Calculated properties

Task: estimate the DFT-HSE06 result for Ag2BaGaGe (I-4m2) (remark: doubtful: it includes the strain energy of another functional's geometry).
Answer: energy of formation -0.2 eV/atom

Task: estimate the OFR2 result for AgInNi2 (P63/mmc) (lattice parameters set to MgNi2In values) (remark: doubtful: the average over energy may be far from the value at the Fermi level itself, and can even change the other way).
Answer: density of states within about 0.2 eV of the Fermi level 0.645 states/eV per atom

Task: estimate the DFT-HSE06 result for AlGaSe2 (Pnma) (lattice parameters set to GaAlTe2 values) (remark: doubtful: a control may not isolate what it is meant to, or may not be quite as described).
Answer: calculated band gap 2.2 eV

Task: estimate the DFT-PBEsol result for AsGe2Hg2Sb3 (C2).
Answer: energy of formation 0.1 eV/atom

Q: What does DFT-PBEsol give for Co3Mo2Ni (P-6m2) (remark: doubtful)?
A: The energy of formation is 0.2 eV/atom.

Task: estimate the MVS result for AgNb8 (I4/mmm) ((001) plane strained biaxially by +1%, remaining dimensions unchanged).
Answer: density of states within about 0.2 eV of the Fermi level 0.955 states/eV per atom

Task: estimate the SevenNet-0 (machine-learned potential) result for Ga2S3 (R-3c).
Answer: volume 19 Å³/atom
Experimentally, Ga2S3 (Cc) has a volume of 21.34 Å³/atom (294 K, diffraction).

Task: estimate the DFT-HSE06 result for K2MgH3F (Immm) (-1% biaxial strain in the (001) plane).
Answer: calculated band gap 4.7 eV